DFT results

## Li2PtO3 (0 1 0) (C2/m), 4.5-Å-thick slab
r2SCAN+rVV10 results
computed energy gap: 0.0 eV
experimental value: bulk Li2PtO3 (C2/m): band gap = 2.3 eV (UV-visible reflectance)

## Mo2Ir3Pt3 (Pm)
DFT-LDA results
computed energy gap: 0.0 eV

## AgPSe (Pnma)
DFT-LDA results
computed energy gap: 0.0 eV

## Y3Co (0 0 1) (Pnma), 9.3-Å-thick slab
DFT (PBEsol) results
computed energy gap: 0.0 eV
experimental value: bulk Y3Co (Pnma): band gap = 0 eV (a metal, no gap)

## YWN3 (C2/c)
DFT (PBEsol) results
computed energy gap: 2.3 eV

## SrYSe2F (P4/nmm)
r2SCAN meta-GGA results
computed energy gap: 0.1 eV

## Pt2Mg3 (C2/m)
HSE06 hybrid DFT results
computed energy gap: 0.0 eV

## TiRu5Al4 (1 1 0) (P4/mmm), 6.4-Å-thick slab
HSE06 hybrid DFT results
computed energy gap: 0.0 eV

## KAg3Te2 (1 0 0) (C2/m), 15.7-Å-thick slab
TM results
computed energy gap: 0.3 eV

## Y3Ni2AuIn3 (P-62m)
HISS results
computed energy gap: 0.0 eV

## CaSnGe3O9 (C2)
HSE06 hybrid DFT results
computed energy gap: 5.0 eV

## HfTi2Sb, (001) film, about 8 Å thick (on the ordered crystal's own axes), with Nb for the outermost Ti
r2SCAN meta-GGA results
computed energy gap: 0.0 eV

## ScRhCu2 (1 0 0) (I4/mmm), 7.3-Å-thick slab
LDA+SOC results
computed energy gap: 0.0 eV

## CdSnO3 (R3c)
HSE06@PBE results
computed energy gap: 2.3 eV
experimental value: CdSnO3 (Pnma): optical gap = 3.0 eV (at an unstated temperature)

## InGaTe3 (P21/c)
r2SCAN meta-GGA results
computed energy gap: 0.9 eV

## Cd4ZnSe5 (11-20) (R3m), 6.3-Å-thick slab
DFT (PBEsol) results
computed energy gap: 1.5 eV

## Ti6C2N (P42/mnm), (100) surface, 9.9 Å film
HSE06 hybrid DFT results
computed energy gap: 0.0 eV

## Mg4Au5Al (1 0 1) (P4/mmm), 12.7-Å-thick slab
HSE06 hybrid DFT results
computed energy gap: 0.0 eV

## TaNiSi (10-10) (P-62m), 15.9-Å-thick slab
DFT (PBEsol) results
computed energy gap: 0.0 eV

## Mg3Y2Co2 (1 0 0) (Cmmm), 7.4-Å-thick slab
DFT (PBEsol) results
computed energy gap: 0.0 eV

## Sn2S3Se (P-1), 2D sheet, 1 ML
PBEsol+D3(BJ) results
computed energy gap: 1.3 eV

## Cd2SeTe (1 0 0) (P4/nmm), 6.2-Å-thick slab
HSE06 hybrid DFT results
remark: doubtful: the step to a band edge, which was taken from another method's bands, may not hold here
computed energy gap: 0.0 eV

## ZrVSe4 (P2/m)
r2SCAN+D3(BJ) results
computed energy gap: 0.0 eV

## Mg2C (Fm-3m)
HSE06 hybrid DFT results
computed energy gap: 1.4 eV